Simulation summary

Within r²SCAN, Nb3C (Pmmn) is found to have a lattice constant a of 4.621 Å, a lattice constant b of 8.725 Å, a lattice constant c of 3.032 Å, a density of 7.899 g/cm³, a mean distance to the nearest neighbour of 2.171 Å and a mean distance from Nb to its 2 nearest neighbours of 2.194 Å.
Within r²SCAN, substitutional sodium on the hafnium site (Na_Hf) in tetragonal Rh6TiHf (#123) (1 in 4) is found to have a lattice constant a of 5.480 Å, a lattice constant c of 3.847 Å, a mean distance from the doped site to its 12 nearest neighbours of 2.770 Å and a change in volume per atom of -0.313 %.
Substitutional molybdenum on the nickel site (Mo_Ni) in hexagonal perovskite barium nickelate (12.5% Mo) was studied in HSE, where its lattice constant a equals 5.687 Å, its lattice constant c equals 4.848 Å, its mean distance from the doped site to its 6 nearest neighbours equals 1.906 Å and its change in volume per atom equals 3.081 %.
Nb4InTe4Se4 (F-43m) was studied in r²SCAN, where its lattice constant a equals 11.18 Å.
Within r²SCAN, substitutional zinc on the gallium site (Zn_Ga) in tetragonal Ga2Au2Y (#139) (1 in 10) is found to have a lattice constant a of 4.016 Å, a lattice constant c of 12.20 Å, a mean distance from the doped site to its 8 nearest neighbours of 2.721 Å and a change in volume per atom of -0.210 %.
Within r²SCAN, substitutional germanium on the indium site (Ge_In) in cubic InTi3 (#221) (1 in 8) is found to have a lattice constant a of 4.134 Å, a mean distance from the doped site to its 12 nearest neighbours of 2.857 Å and a change in volume per atom of -1.433 %.
Within r²SCAN, substitutional hafnium on the scandium site (Hf_Sc) in monoclinic scandium disilicide (#15) (1 in 16) is found to have a lattice constant a of 5.216 Å, a lattice constant b of 5.218 Å, a lattice constant c of 15.07 Å, a mean distance from the doped site to its 10 nearest neighbours of 2.808 Å and a change in volume per atom of -0.432 %.
Cd substituting for Cu in YCuF6 (R-3) (1 in 4) was studied in r²SCAN, where its lattice constant a equals 5.210 Å, its lattice constant c equals 14.52 Å, its mean distance from the doped site to its 6 nearest neighbours equals 2.108 Å and its change in volume per atom equals 3.600 %.
Substitutional sodium on the molybdenum site (Na_Mo) in A15 Mo3Ge (1 in 24) was studied in r²SCAN, where its lattice constant a equals 4.943 Å, its mean distance from the doped site to its 14 nearest neighbours equals 2.883 Å and its change in volume per atom equals 0.503 %.
Substitutional gallium on the aluminum site (Ga_Al) in cubic Al3Fe5 (#229) (1 in 12) was studied in GGA-PBEsol, where its lattice constant a equals 5.634 Å, its mean distance from the doped site to its 8 nearest neighbours equals 2.431 Å and its change in volume per atom equals 0.149 %.
trigonal TaTiN (#156) was studied in r²SCAN, where its lattice constant a equals 3.027 Å and its lattice constant c equals 4.836 Å.
Within r²SCAN, substitutional indium on the mercury site (In_Hg) in rhombohedral HgGeF6 (#148) (1 in 4) is found to have a lattice constant a of 5.125 Å, a lattice constant c of 14.28 Å and a mean distance from the doped site to its 6 nearest neighbours of 2.110 Å.
Within r²SCAN, substitutional antimony on the tellurium site (Sb_Te) in orthorhombic Cd7S3Se2Te2 (#44) (1 in 4) is found to have a lattice constant a of 4.232 Å, a lattice constant b of 30.58 Å, a lattice constant c of 6.235 Å, a mean distance from the doped site to its 4 nearest neighbours of 2.764 Å and a change in volume per atom of -0.351 %.
Within r²SCAN, substitutional hafnium on the niobium site (Hf_Nb) (site 2 of 4) in trigonal MoNb4CN4 (#156) (1 in 16) is found to have a lattice constant a of 2.951 Å, a lattice constant c of 14.35 Å, a mean distance from the doped site to its 6 nearest neighbours of 2.251 Å and a change in volume per atom of 0.399 %.
tetragonal Pt3RuZr2Si4 (#115) was studied in r²SCAN, where its lattice constant a equals 3.913 Å and its lattice constant c equals 10.44 Å.
Within r²SCAN, Ni substituting for Zn (site 3 of 3) in MgLa2Zn4Si3 (P-4m2) (25% Ni) is found to have a lattice constant a of 4.219 Å, a lattice constant c of 10.43 Å, a mean distance from the doped site to its 5 nearest neighbours of 2.415 Å and a change in volume per atom of -3.446 %.
rhombohedral Au2NiMg4 (#166) was studied in r²SCAN, where its lattice constant a equals 4.476 Å, its lattice constant c equals 21.77 Å, its density equals 7.253 g/cm³, its mean distance to the nearest neighbour equals 2.714 Å and its shortest distance between two atoms equals 2.690 Å.
Substitutional bismuth on the tin site (Bi_Sn) in tetragonal SnZnCuAgTe4 (#82) (1 in 4) was studied in r²SCAN, where its lattice constant a equals 6.305 Å, its lattice constant c equals 12.36 Å, its mean distance from the doped site to its 4 nearest neighbours equals 2.985 Å and its change in volume per atom equals 0.738 %.
Within r²SCAN, tetragonal Al2CuMo5 (#115) is found to have a lattice constant a of 4.880 Å, a lattice constant c of 5.026 Å, a density of 8.288 g/cm³, a mean distance to the nearest neighbour of 2.512 Å and a mean distance from Cu to its 14 nearest neighbours of 2.863 Å.
Substitutional boron on the aluminum site (B_Al) in orthorhombic Al2Ga3In3P8 (#16) (1 in 4) was studied in r²SCAN, where its lattice constant a equals 5.562 Å, its lattice constant b equals 5.597 Å, its lattice constant c equals 11.08 Å, its mean distance from the doped site to its 4 nearest neighbours equals 2.073 Å and its change in volume per atom equals -3.177 %.
Within r²SCAN, V substituting for Si (site 5 of 5) in 15R-SiC (R3m) (1 in 35) is found to have a lattice constant a of 3.084 Å, a lattice constant c of 37.84 Å, a mean distance from the doped site to its 4 nearest neighbours of 1.969 Å and a change in volume per atom of 0.564 %.
Substitutional carbon on the oxygen site (C_O) in tetragonal Ta2BaKO6 (#139) (1 in 18) was studied in r²SCAN, where its lattice constant a equals 5.754 Å, its lattice constant c equals 8.082 Å, its mean distance from the doped site to its 2 nearest neighbours equals 1.970 Å and its change in volume per atom equals 1.262 %.
Y substituting for Ru in RuSn2 (I4/mcm) (1 in 8) was studied in r²SCAN, where its lattice constant a equals 6.514 Å, its lattice constant c equals 5.827 Å, its mean distance from the doped site to its 10 nearest neighbours equals 3.014 Å and its change in volume per atom equals 5.257 %.
Within r²SCAN, In substituting for Cd (next to 1 S and 3 Te) in Cd3S2Te (P63mc) (1 in 18) is found to have a lattice constant a of 4.329 Å, a lattice constant c of 21.25 Å, a mean distance from the doped site to its 4 nearest neighbours of 2.711 Å and a change in volume per atom of 1.064 %.
Substitutional arsenic on the sulfur site (As_S) (next to 1 Hf and 2 Zr) in trigonal Zr3HfS4Se4 (#143) (1 in 12) was studied in r2SCAN+D3(BJ), where its lattice constant a equals 7.424 Å, its lattice constant c equals 6.006 Å, its mean distance from the doped site to its 3 nearest neighbours equals 2.637 Å and its change in volume per atom equals -0.575 %.
Substitutional manganese on the silver site (Mn_Ag) in tetragonal AgLiSO4 (#82) (1 in 5) was studied in r²SCAN, where its lattice constant a equals 5.057 Å, its lattice constant c equals 7.523 Å, its mean distance from the doped site to its 4 nearest neighbours equals 2.124 Å and its change in volume per atom equals -0.496 %.
tetragonal VTaGe (#129) was studied in r²SCAN, where its lattice constant a equals 3.589 Å, its lattice constant c equals 7.071 Å, its density equals 11.10 g/cm³, its mean distance to the nearest neighbour equals 2.580 Å and its shortest distance between two atoms equals 2.538 Å.
Within r²SCAN, B substituting for C (next to 3 Mo and 1 W) in W2MoSiC4 (P3m1) (1 in 16) is found to have a lattice constant a of 3.139 Å, a lattice constant c of 11.42 Å, a mean distance from the doped site to its 4 nearest neighbours of 2.093 Å and a change in volume per atom of 0.491 %.
Within r²SCAN, substitutional carbon on the nitrogen site (C_N) (site 4 of 5) in monoclinic AlGa5N5P (#8) (20% C) is found to have a lattice constant a of 12.43 Å, a lattice constant b of 3.157 Å, a lattice constant c of 7.975 Å, a mean distance from the doped site to its 4 nearest neighbours of 2.011 Å and a change in volume per atom of 1.024 %.
Substitutional magnesium on the palladium site (Mg_Pd) in CsCl-type AlPd (1 in 16) was studied in r²SCAN, where its lattice constant a equals 3.064 Å, its mean distance from the doped site to its 8 nearest neighbours equals 2.755 Å and its change in volume per atom equals 1.172 %.
Within GGA-PBEsol, tetragonal AlMnCr (#107) is found to have a lattice constant a of 2.832 Å, a lattice constant c of 8.720 Å, a density of 6.357 g/cm³, a mean distance to the nearest neighbour of 2.402 Å and a shortest distance between two atoms of 2.337 Å.
Experiment gives GeS (Pnma) a = 10.44, b = 3.65, c = 4.3 Å (diffraction, on the paper's own axes). Within rVV10, alpha-germanium monosulfide is found to have a lattice constant a of 10.80 Å, a lattice constant b of 3.721 Å and a lattice constant c of 4.430 Å.